* magnesium cadmium zinc oxide Mg2CdZn2O5 in R3m: PET-OMAD-S (machine-learned potential) average volume per atom 12.6 A^3/atom
* beryllium zinc sulfide BeZnS2 in R3m, (0001) plane strained biaxially by +2%: DFT-PBEsol orientationally averaged effective hole mass (harmonic average) 0.493 m_0, E(ε) − E(0) 7.119 meV/atom, average in-plane stress (σxx + σyy)/2 (tensile > 0) 3.331 GPa
* C40 NbSi2 in P6422, +3% uniaxial strain along [1-100]: revPBE N(E) within ~0.2 eV of EF 0.374 states/eV per atom
* WZr2SiO8 in R3m, [0001] axis strained by +2.25%, remaining dimensions unchanged: MACE-MPA-0 (machine-learned potential) E(ε) − E(0) 4.501 meV/atom, σ (uniaxial, tension positive) 2.438 GPa
* cubic CrN: DFT (r2SCAN) (remark: not the ground state) net spin moment 1.47 Bohr magnetons per atom
* YTiO3 in P63/mmc: DFT-PBE net spin moment 0.09 Bohr magnetons per atom; vs observed: YTiO3 (orthorhombic GdFeO3-type perovskite, Pnma): saturation moment per atom = 0.16 μB (single crystal, magnetometry)
* intermetallic CoCuAl4 in P4/mmm: DFT-PBE D_calc 4.075 g cm⁻³, mean distance to the closest neighbouring atom 2.467 Å, a-axis lattice constant 4.171 Å, c-axis lattice parameter 5.398 Å, average Co-site bond length (10 nearest neighbors) 2.506 Å
* Ga2PCl in P-6m2: rev-vdW-DF2 D_calc 2.977 g cm⁻³, mean distance to the closest neighbouring atom 2.475 Å, a-axis lattice constant 3.856 Å, c-axis lattice parameter 17.84 Å, average P-site bond length (3 nearest neighbors) 2.278 Å